{"compound": "Fe4Co3Pt", "space_group": "P4/mmm", "method": "GGA-PBE", "density of states N(E) averaged over approximately EF ± 0.2 eV [states/eV per atom]": 0.716, "spin polarization near EF [%]": -57.19, "highest spin moment of any atom [Bohr magnetons]": 2.814}
{"compound": "Gd3Mn6Co5B4", "space_group": "P6/mmm, #191", "method": "PBE+U", "lattice parameter a [angstrom]": 5.137, "c [angstrom]": 9.939}
{"compound": "α-Ga2O3", "space_group": "R-3c", "method": "GGA-PBE", "Voigt–Reuss–Hill shear modulus [GPa]": 86.71, "Hill-averaged Young's modulus [GPa]": 227.2, "elastic stiffness c11 [GPa]": 351.8, "elastic stiffness c12 [GPa]": 161.1, "elastic stiffness c13 [GPa]": 113.7, "observed": "Ga2O3 (R-3c): Young's modulus = 283.4 GPa (film, (0001) face, nanoindentation); Ga2O3 (β, C2/m): shear modulus = 88 GPa (298 K, Voigt average of measured single-crystal stiffnesses)"}
{"compound": "RuMoN2", "space_group": "P-6m2, #187", "method": "GGA-PBE", "average volume per atom [Å³/atom]": 10.3}
{"compound": "ordered GeZr0.5Ti0.5O3", "space_group": "Pmm2, #25", "method": "HSE", "calculated bandgap [eV]": 2.65}
{"compound": "titanium monosilicide (TiSi)", "space_group": "Cmmm, #65", "method": "PET-OMAD-S (machine-learned potential)", "lowest zone-centre optic mode frequency (negative when imaginary) [cm^-1]": 187.8}
{"compound": "Cs4CdPb3Br12", "space_group": "Im-3m, #229", "system": "under biaxial strain of -1.2% in the (001) plane", "method": "HSE06@PBE", "calculated bandgap [eV]": 2.11}
{"compound": "B6Sb", "space_group": "R-3m", "method": "GGA-PBE", "bulk modulus K [GPa]": 160}